DFT results

crystal	symmetry	case	functional	remark	result	experiment
Cd3Hg2Se3Te2	R3m, rhombohedral	at a pressure of 4 GPa	PBEsol	-	volume 23.1 Å³/atom	-
Al3NiRh	P3m1, trigonal	-	GW (G0W0 from PBE)	-	calculated band gap 0.00 eV	-
UAsSe	P4/nmm, tetragonal	-	rVV10	-	net magnetic moment 0.83 μB/atom	saturation moment per atom 0.43 μB (4.2 K, spontaneous moment from easy-axis magnetisation)
WMo2S6	-	sheet, +3% equibiaxial in-plane strain	HSE06	-	mean distance to the nearest neighbour 2.412 Å; height between the outermost atoms 3.040 Å; shortest distance from Mo to its first shell of neighbours 2.416 Å; longest distance from Mo to its first shell of neighbours 2.416 Å	-
LaAgGa2Al	I-4m2, tetragonal	-	PBEsol	-	lowest optical phonon at the zone centre (negative if imaginary) 66.04 cm⁻¹	-
Ti3VS3Se5	P3m1	+1.5% uniaxial strain along [1-100]	HSE06+D3(BJ)	-	calculated band gap 0.00 eV	-
PuTl3	Pm-3m	-	LDA	-	net magnetic moment 0.00 μB/atom	-
C12H4I4Se2S4	P-1, triclinic	at a pressure of 6 GPa	r2SCAN+rVV10	doubtful: the gap is so narrow that the bands may be crossed or inverted	calculated smallest direct gap 0.046 eV	-
silicon carbide (SiC)	P3m1, trigonal	+1% uniaxial strain parallel to [1-100]	Vashishta (force field)	-	energy relative to the unstrained cell 1.032 meV/atom; uniaxial stress, positive in tension 3.251 GPa	-
Au3NbTe4	P-42m, tetragonal	-	r2SCAN	-	volume 28.8 Å³/atom	-
carbon disulphide (CS2)	P42/mnm, tetragonal	-	r2SCAN+D3(BJ)	-	density 1.582 g/cm³; mean distance to the nearest neighbour 1.547 Å; lattice constant a 5.241 Å; lattice constant c 5.819 Å; mean distance from the S site to its first shell of neighbours 1.547 Å	CS2 (Cmce): density 1.554 g/cm³
Ir5Pd	Cmmm	-	PBEsol+DMFT	-	largest lasting moment of a d shell in the paramagnet 0.033 μB; largest instantaneous moment of a d shell 0.850 μB; mass enhancement of the quasiparticles 1.011	-
CuCNS	P63mc	-3% uniaxial strain along [11-20]	PBEsol	-	mean electron effective mass 0.76 m_e	-
CH8AsN3O4	P21/c, monoclinic	at a pressure of 2 GPa	r2SCAN+D3(BJ)	-	volume 8.4 Å³/atom	CH8AsN3O4 (P21/c) at ambient pressure: volume 9.58 Å³/atom (295 K, diffraction)
YLuAl2O6	P-3m1	-	MACE-MPA-0 (machine-learned potential)	without LO-TO splitting	highest zone-center phonon frequency 824 cm-1	-
SrPbH2O2ClBr	P3m1, trigonal	-0.8% uniaxial strain parallel to [11-20]	LDA	-	mean electron effective mass 0.44 m_e	-
Mg3GeS2Se2	Cmmm, orthorhombic	-	PBEsol	-	mean electron effective mass 0.26 m_e	-
CsLaPbF6	P3, trigonal	P3 ordering, 60% unlike pairs	r2SCAN	-	volume 17.0 Å³/atom	-
Co3Si	Pm-3m	-	r2SCAN+SOC	-	density of states within about 0.2 eV of the Fermi level 0.805 states/eV per atom; largest spin moment on one atom 1.558 μB; largest orbital moment on one atom, in size 0.055 μB	-
Ti2CrN3	I4/mmm, tetragonal	(001)-plane biaxial strain: -1.5%	MACE-MPA-0 (machine-learned potential)	-	volume 9.0 Å³/atom	-
CoI3	C2/m, monoclinic	+0.8% uniaxial strain parallel to [010]	HSE06	-	calculated band gap 1.61 eV	-
Cd2Zn3S3Te2	R3m, rhombohedral	-	HSE06	-	calculated smallest direct gap 1.271 eV	-
Cu3Al2GaSe6	C2, monoclinic	-	PET-OMat-S+D3(BJ) (machine-learned potential)	-	bulk modulus 38 GPa	-
kotulskite (palladium monotelluride)	-	-	HSE06	-	density of states within about 0.2 eV of the Fermi level 0.451 states/eV per atom; mean Fermi velocity 5.509 10⁵ m/s	-
AlB6P7	R3	-	PET-OMat-S (machine-learned potential)	-	lowest optical phonon at the zone centre (negative if imaginary) 223.2 cm⁻¹	-
carbon diselenide (CSe2)	Pbcn, orthorhombic	-	HSE06+BSE	-	binding energy of the lowest direct exciton 1.998 eV	-
ZGP (ZnGeP2)	Pmm2, orthorhombic	-	r2SCAN	-	volume 19.8 Å³/atom	ZnGeP2 (I-42d): volume 20.05 Å³/atom (diffraction)
HfSiGe2O8	C2/m, monoclinic	-	r2SCAN	-	mean electron effective mass 0.37 m_e	-
HfV3Co4Si4	Pm, monoclinic	-	PBEsol	-	formation energy -0.71 eV/atom	-
SrCu2O3	Cmmm, orthorhombic	-3% uniaxial strain parallel to [001]	r2SCAN	-	volume 12.9 Å³/atom	-
ScTiCoZn	P4mm, tetragonal	-	MACE-MPA-0 (machine-learned potential)	-	elastic constant C44 41.96 GPa; Poisson's ratio (Hill average) 0.317; longitudinal speed of sound in a polycrystal 5.164 km/s; transverse speed of sound in a polycrystal 2.675 km/s; elastic Debye temperature 356.6 K	-
W4ReMo3Sn4	Amm2, orthorhombic	(100)-plane biaxial strain: -0.75%	r2SCAN	-	density of states within about 0.4 eV of the Fermi level 0.394 states/eV per atom; energy relative to the unstrained cell 2.304 meV/atom; mean in-plane stress, positive in tension -2.723 GPa	-